Calculated properties

Formula	Symmetry	System	Theory	Remark	Result	experiment
Ga4SiGeTe2	I-4	-	HSEsol	-	hole mass (harmonic mean over directions) 0.146 m_e	-
SnPd2Y	P63/mmc	-	DFT (r2SCAN)	-	formation energy -0.93 eV per atom	-
Zn11Ca	I41/amd	-	hybrid DFT (HSE06)	-	density of states within about 0.4 eV of the Fermi level 0.174 states/eV per atom	-
LaCu2GaGe	P4/nmm	-	DFT (LDA)	-	density of states within about 0.4 eV of the Fermi level 0.447 states/eV per atom	-
WMoZrO8	Cm	-	evGW0@r2SCAN	-	calculated band gap 4.95 eV	-
Ta5HfC6	P4/mmm	neutral antisite hafnium on the tantalum sublattice (site 2 of 3), 48-atom supercell	BEEF-vdW	-	density of states within about 0.4 eV of the Fermi level 0.295 states/eV per atom	-
Sn2Ru3Sc	P-3m1	neutral ruthenium monovacancy (next to 6 Ru, 1 Sc and 7 Sn), 36-atom cell, μ_i = μ_i(pure element)	r2SCAN-L	doubtful: it includes the strain energy of another functional's geometry	formation energy 0.75 eV	-
CoCd2As2O8	P-1	-	DFT (PBEsol)	-	density 5.502 g/cm³; mean distance to the nearest neighbour 1.820 Å; lattice constant a 4.913 Å; lattice constant b 5.798 Å; lattice constant c 6.824 Å; mean distance from Cd to its 5 nearest neighbours 2.277 Å	-
Rh2CoSe6	C2/m	(100) surface, 9.1 Å film	hybrid DFT (HSE06)	-	work function 5.15 eV	-
ordered Al0.5In1.5O3	Imm2	-	HSEsol	doubtful: it includes the strain energy of another functional's geometry	energy of mixing from Al2O3 and In2O3 in the P63/mmc structure 161.6 meV/atom	-
VNi2Te3	P21/m	neutral Ni vacancy (8-fold site), 24-atom cell, from the pure elements	HSE06+D3(BJ)	doubtful: it includes the strain energy of another functional's geometry	formation energy 1.15 eV	-
tilasite (MgCaAsO4F)	-	phosphorus atom occupying an oxygen lattice site (3-fold site), 4.17% P doping	DFT (PBEsol)	-	calculated widest gap near the Fermi level 1.772 eV; calculated gap between filled and empty levels 0.619 eV	-
ordered W0.625Mo0.375	R32	-	DFT (PBEsol)	-	formation energy 0.08 eV per atom	-
ordered CdS0.75Te0.25	Cm	-	LAK	doubtful: it includes the strain energy of another functional's geometry	formation energy -0.81 eV per atom	-
NbMoVS6	-	neutral sulfur monovacancy (next to 2 Mo and 1 V) in a sheet, 27-atom cell, μ_i = μ_i(pure element)	DFT (LDA)	doubtful: it includes the strain energy of another functional's geometry	formation energy 2.86 eV	-
alpha-SnSe	Pnma	sheet, 2 layers	rev-vdW-DF2	-	electron affinity 3.74 eV	SnSe (orthorhombic (GeS-type, Pnma)): electron affinity = 4.03 eV ((100) face, photoemission plus optical absorption)
Pb2RuNaO6	P21/c	-	hybrid DFT (HSE06)	-	magnetic moment 0.13 μB per atom	-
PdRhAs	-	(100) thin film, thickness: approx. 8 Å, indexing: ordered cell, substitution: Co for outermost Rh	DFT (r2SCAN)	-	magnetic moment 0.20 μB per atom	-
Ni2Mn	-	(001) thin film, approx. thickness: 11 Å, orientation: {100} (parent cubic basis)	DFT (PBEsol)	-	density of states within about 0.2 eV of the Fermi level 1.028 states/eV per atom; spin polarisation near the Fermi level 35.10 %; largest spin moment on one atom 3.668 μB	-
In2MgSr3(110) surface	P4/mmm	11.5 Å slab	DFT (PBEsol)	doubtful	density of states within about 0.2 eV of the Fermi level 0.784 states/eV per atom	-
Cu2Ag	-	(11-20) thin film, roughly 8 Å in thickness, a {211} face of the cubic parent, outermost silver substituted with rhodium	HISS	-	work function 4.60 eV	-
Nb2Cu3O8	P-1	boron atom occupying a copper lattice site (site 1 of 2), 1 of 6 replaced	hybrid DFT (HSE06)	not the ground state	calculated gap between filled and empty levels 1.175 eV; net spin moment of the cell 4 μB; largest spin moment on one atom 0.762 μB	-
Pd8Cu3	C2/m	-	DFT (PBEsol)	-	bulk modulus 194 GPa	-
BaGaGeSb3	P21/m	-	DFT (r2SCAN)	-	formation energy -0.35 eV per atom	-
Ni4Co	I4/m	-	r2SCAN+rVV10	-	magnetic moment 0.96 μB per atom	-
Z phase (CrNbN)	-	tin atom occupying a chromium lattice site, 1 of 8 replaced	SCAN+rVV10	doubtful: it includes the strain energy of another functional's geometry	substitution energy 2.27 eV	-
ZrLaSi(100) surface	P4/nmm	4.3 Å slab	hybrid DFT (HSE06)	-	calculated band gap 0.00 eV	-
AgCu3Sr4Ba4Sb4	P-43m	-	DFT (r2SCAN)	-	onset of strong absorption (10 per μm) 0.775 eV; reflectance at 589 nm 37.90 %; refractive index at 589 nm 3.135; extinction coefficient at 589 nm 1.760; refractive index at 193 nm 0.839; extinction coefficient at 193 nm 1.530	-
BiLuO3(11-20) surface	R3c	5.9 Å slab	r2SCAN+D4	-	ionization energy 5.39 eV	-
SrN	C2/m	phosphorus atom occupying a nitrogen lattice site (6-fold site), 1 of 16 replaced	hybrid DFT (HSE06)	-	density of states within about 0.4 eV of the Fermi level 0.313 states/eV per atom	-
Ge2OF4	Cc	neutral fluorine monovacancy (site 4 of 4), 28-atom cell, μ_i = μ_i(pure element)	hybrid DFT (HSE06)	doubtful: it includes the strain energy of another functional's geometry	formation energy 4.22 eV	-
Co5Rh2Ru2	Imm2	-	DFT (r2SCAN)	-	magnetic moment 1.38 μB per atom	-